First-principles data

Formula, Symmetry, Functional, Remark, Result, expt.
U₃CS, C2, r²SCAN, the magnetic order is undecided, "maximum local magnetic moment 2.10 Bohr magnetons; saturation magnetic polarisation Js 0.43 T; magnitude of the spin polarisation P at the Fermi energy 15 %; lowest energy among non-FM spin configurations, referenced to FM 1.5 meV per magnetic atom", -
Mn₃Se₄, I-42m, r²SCAN, -, "maximum local magnetic moment 4.07 Bohr magnetons; saturation magnetic polarisation Js 0.86 T; magnitude of the spin polarisation P at the Fermi energy 100 %; lowest energy among non-FM spin configurations, referenced to FM 42 meV per magnetic atom", -
KNiMoF6, F-43m, r²SCAN, -, "maximum local magnetic moment 1.74 Bohr magnetons; saturation magnetic polarisation Js 0.44 T; lowest energy among non-FM spin configurations, referenced to FM 12 meV per magnetic atom", -
Sc₃Ni₂Si, Fd-3m, r²SCAN, -, "maximum local magnetic moment 0.07 Bohr magnetons; saturation magnetic polarisation Js 0.06 T; magnitude of the spin polarisation P at the Fermi energy 6 %; lowest energy among non-FM spin configurations, referenced to FM 8 meV per magnetic atom", -
TaS₂, R-3m, r2SCAN+D3, -, "maximum local magnetic moment 0.30 Bohr magnetons; saturation magnetic polarisation Js 0.14 T; magnitude of the spin polarisation P at the Fermi energy 49 %; lowest energy among non-FM spin configurations, referenced to FM 2 meV per magnetic atom", -
PbGd₄O₄Br, P4₂/mmc, r2SCAN+rVV10, -, "maximum local magnetic moment 6.84 Bohr magnetons; saturation magnetic polarisation Js 0.01 T; magnitude of the spin polarisation P at the Fermi energy 5 %; lowest energy among non-FM spin configurations, referenced to FM -9 meV per magnetic atom", -
CuBe2F6, C2/c, r²SCAN, the magnetic order is undecided, "maximum local magnetic moment 0.76 Bohr magnetons; saturation magnetic polarisation Js 0.07 T; lowest energy among non-FM spin configurations, referenced to FM 0.0 meV per magnetic atom", -
MnRh₃Si₂, P2₁/m, r²SCAN, -, "maximum local magnetic moment 3.95 Bohr magnetons; saturation magnetic polarisation Js 0.00 T; magnitude of the spin polarisation P at the Fermi energy 0.0 %; lowest energy among non-FM spin configurations, referenced to FM -37 meV per magnetic atom", -
WFeB, P-62m, r²SCAN, -, "maximum local magnetic moment 1.81 Bohr magnetons; saturation magnetic polarisation Js 0.00 T; magnitude of the spin polarisation P at the Fermi energy 0.0 %; lowest energy among non-FM spin configurations, referenced to FM -40 meV per magnetic atom", "WFeB (Pnma): ordered moment = 0.8 μB (for Fe, 8 K, neutron powder diffraction)"
CuFe₃Cr₂S₈, Imm2, r²SCAN, -, "maximum local magnetic moment 3.57 Bohr magnetons; saturation magnetic polarisation Js 0.49 T; magnitude of the spin polarisation P at the Fermi energy 19 %; lowest energy among non-FM spin configurations, referenced to FM -119 meV per magnetic atom", -
Mn2O(PO4), C2/c, r2SCAN+rVV10, -, "maximum local magnetic moment 4.12 Bohr magnetons; saturation magnetic polarisation Js 0.00 T; lowest energy among non-FM spin configurations, referenced to FM -57 meV per magnetic atom", -
InVI3, R-3, r2SCAN+rVV10, the magnetic order is undecided, "maximum local magnetic moment 2.66 Bohr magnetons; saturation magnetic polarisation Js 0.19 T; lowest energy among non-FM spin configurations, referenced to FM -0.2 meV per magnetic atom", -
SrEu2BN3, P4/mmm, r²SCAN, -, "maximum local magnetic moment 6.56 Bohr magnetons; saturation magnetic polarisation Js 1.40 T; magnitude of the spin polarisation P at the Fermi energy 100 %; lowest energy among non-FM spin configurations, referenced to FM 1 meV per magnetic atom", -
MnInO₃, P6₃/mmc, GGA-PBE, -, "maximum local magnetic moment 2.98 Bohr magnetons; saturation magnetic polarisation Js 0.00 T; magnitude of the spin polarisation P at the Fermi energy 0.0 %; lowest energy among non-FM spin configurations, referenced to FM -84 meV per magnetic atom", "MnInO3 (hexagonal manganite, P63cm): ordered moment = 3.25 μB (for Mn, 1.5 K, neutron powder diffraction)"
CuMgNi₃O₅, C2/m, r²SCAN, -, "maximum local magnetic moment 1.60 Bohr magnetons; saturation magnetic polarisation Js 0.00 T; lowest energy among non-FM spin configurations, referenced to FM -148 meV per magnetic atom", -
CsPd₂As₂, P4/mmm, r²SCAN, -, "maximum local magnetic moment 0.14 Bohr magnetons; saturation magnetic polarisation Js 0.04 T; magnitude of the spin polarisation P at the Fermi energy 49 %; lowest energy among non-FM spin configurations, referenced to FM 2 meV per magnetic atom", -